Simulation summary

Crystal; Space group; Case; Theory; Remark; Result; expt.
rhombohedral lithium tantalum niobium oxide (Li2TaNbO6); R3; neutral lithium on the niobium site, 40-atom cell, from the pure elements; PET-OMat-S (machine-learned potential); -; formation enthalpy 11.21 eV; -
SnWO5; Pmc21; -; DFT-PBE; -; formation energy per atom -1.77 eV per atom; -
trigonal titanium chromium molybdenum nitride (Ti2CrMo3N6); P-31m; -; MACE-MPA-0 (machine-learned potential); -; formation energy per atom -0.81 eV per atom; -
tetragonal B2PN; P-4m2; -; SevenNet-l3i5 (machine-learned potential); doubtful: it relaxed to a cell whose proportions differ from the given one's by over 8%; "elastic constant C44 200.2 GPa; ν_VRH 0.244; empirically estimated Vickers hardness 23.51 GPa"; -
monoclinic VPO5; C2/m; neutral missing vanadium atom, 28-atom cell, from the pure elements; SCAN; doubtful: it includes the strain energy of another functional's geometry; formation enthalpy 12.89 eV; -
LaYGeI2; R3m; -; DFT-PBE; doubtful: it includes the strain energy of another functional's geometry; formation energy per atom -1.33 eV per atom; -
CuAlCl4; P-42c; neutral Cu interstitial, 24-atom cell, from the pure elements; DFT-PBEsol; -; formation enthalpy 2.69 eV; -
orthorhombic TiZr2GeO8; Pmmm; -; DFT-PBEsol; doubtful: it includes the strain energy of another functional's geometry; formation energy per atom -2.89 eV per atom; -
monoclinic PbHf2Si3N8; C2; -; SCAN; -; theoretical band gap Eg 1.63 eV; -
monoclinic yttrium scandium indium nitride (Y2Sc3InN6); Cm; -; PET-OMAD-S (machine-learned potential); -; formation energy per atom -1.60 eV per atom; -
GaSb; I-4m2; neutral Sb vacancy, 32-atom cell, Ga-rich; SevenNet-0 (machine-learned potential); -; formation enthalpy 0.43 eV; -
monoclinic gold indium antimonide (AuIn2Sb2); P2/c; (001) surface plane, 11.4 Å film; DFT (r2SCAN); -; N(E) within ~0.2 eV of EF 0.288 states/eV per atom; -
(0001)-oriented β-Si3N4 surface; P6_3/m; 4.3 Å film; RPBE; doubtful: it includes the strain energy of another functional's geometry; γ_surf 2.64 J/m2; Si3N4 (phase not stated): mean surface energy 1.8 J/m² (clean powder surface)
(11-20)-oriented trigonal GaInAsP surface; P3m1; 4.1 Å film; DFT (LDA); -; E_vac − E_CBM 3.96 eV; -
GeBi2S2Te2; R3m; -; rVV10; -; volume per atom 29.6 A^3/atom; -
(110)-oriented rock-salt RbH surface; Fm-3m; 10.5 Å film; PBE+D3(BJ); doubtful: it includes the strain energy of another functional's geometry; γ_surf 0.35 J/m2; -
tetragonal cobalt hafnium silicide (Co2HfSi2); I4/mmm; iron incorporated on the cobalt sublattice, 25% Fe; DFT-PBEsol; -; N(E) within ~0.4 eV of EF 0.581 states/eV per atom; -
(10-10)-oriented anti-NiAs-type NbN surface; -; 7.7 Å film; DFT-PBE; -; "mean NN distance 2.156 angstrom; height difference between the highest and lowest nuclei in the film 6.455 angstrom; shortest interatomic distance d_min 2.127 angstrom"; -
beta-InSe; -; -; PET-MAD-S 1.6+D3(BJ) (machine-learned potential); -; volume per atom 29.4 A^3/atom; -
(001)-oriented rock-salt MgO surface; -; 10.5 Å film; DFT-PBE; -; E_vac − E_CBM 1.49 eV; MgO (Fm-3m): electron affinity 1.2 eV
monoclinic aluminum chloride (AlCl3); C2/m; isolated sheet, 4 layers; r2SCAN+D4; -; mh* (harmonic average over directions) 1.831 m_0; -
intermetallic CuAl; -; (110)-cut slab, about 10 Å thick, with Au for the outermost Al; DFT-PBE; -; work function 4.89 eV; -
orthorhombic intermetallic MnFe6Co; Amm2; neutral missing iron atom (site 1 of 4), 32-atom cell; DFT-PBEsol; -; "average nearest-neighbor outward relaxation at the defect site -0.069 angstrom; greatest distance moved by any host atom 0.076 angstrom"; -
orthorhombic ZnHg2TeS2; Imm2; -; Stillinger-Weber (force field); -; incompressibility 66 GPa; -
orthorhombic indium gallium phosphide (In2GaP3); Imm2; (010) surface plane, 6.1 Å film; DFT (LDA); -; E_vac − E_VBM 5.19 eV; -
rutile IrO2; -; -; DFT-PBE; -; N(E) within ~0.2 eV of EF 0.471 states/eV per atom; -
hexagonal Ag3Ca3As2P; P-62m; -; RPBE; -; highest zone-center phonon frequency of the computed cell 226.4 1/cm; -
monoclinic Cd2As3P; C2; -; PET-OMAD-S (machine-learned potential); -; incompressibility 43 GPa; -
δ′-Al3Li; -; -; DFT-PBE; -; "N(E) within ~0.2 eV of EF 0.317 states/eV per atom; avg. Fermi velocity vF 11.96 10⁵ m/s"; -
(11-20)-oriented rhombohedral In2CTe surface; R3m; 7.9 Å film; WC; -; E_vac − E_CBM 4.05 eV; -
MgSiAs2; -; (11-20)-cut slab, about 10 Å thick (on the ordered crystal's own axes), with Bi for the outermost As; DFT (LDA); -; E_vac − E_CBM 4.40 eV; -
B1 AgCl; -; -; DFT (LDA); -; volume per atom 19.5 A^3/atom; volume 21.33 Å³/atom (diffraction)